[HSE06] Mg3Y2Cu (R-3m), Ca replacing Y, 1 in 8: substitution energy E_sub = 0.17 eV
[HSE06] Ca3RhGa3Ge2 (P-62m), (10-10) facet, 5.9 Å film: DOS within ~0.2 eV of EF = 0.756 states/eV per atom
[HSE06] Gd2Cl3 (C2/m), neutral Gd vacancy (5-fold site), 30-atom cell, Cl-rich (remark: doubtful: it includes the strain energy of another functional's geometry): defect formation enthalpy ΔHf = -3.55 eV
[r²SCAN] layered perovskite Sr2RuO4 (I4/mmm), Cl substituting for O (next to 1 Ru), 1 in 20: DOS within ~0.4 eV of EF = 0.469 states/eV per atom
[r2SCAN+D3(BJ)] Mg3PtGa3Ge2 (P-62m), (10-10) surface, 5.8 Å film: E_surf = 1.12 J/m²
[LDA] Ga5NAs4 (Imm2): DOS within ~0.2 eV of EF = 0.021 states/eV per atom
[HSE06] LiUN2 (I41/amd), (001) surface, 8.3 Å film (remark: doubtful: it includes the strain energy of another functional's geometry): E_surf = 0.85 J/m²
[PBEsol+SOC] UNCl (P4/nmm) (remark: doubtful): DOS within ~0.2 eV of EF = 1.531 states/eV per atom
[r²SCAN] PtPd4Ni4 (I4/mmm), neutral O at an interstitial site, 27-atom cell: DOS within ~0.4 eV of EF = 0.843 states/eV per atom, spin polarization near the Fermi level = -65.36 %, total spin magnetic moment of the cell = 17.08 Bohr magnetons, largest atomic spin magnetic moment = 1.111 Bohr magnetons
[SG4] CaPtSn (P-62m), (10-10) facet, 6.4 Å film: DOS within ~0.2 eV of EF = 0.471 states/eV per atom
[r²SCAN] GdBi2O4Cl (P4/mmm), under -3% of biaxial strain in the (001) plane: calculated widest gap in the density of states around EF = 1.839 eV, calculated HOMO-LUMO gap = 1.839 eV; vs experimental value: unstrained GdBi2O4Cl (P4/mmm): band gap 2.34 eV (powder, diffuse reflectance)
[PBEsol] In3Al2GaN5As (Cm): V/N = 14.6 Å³/atom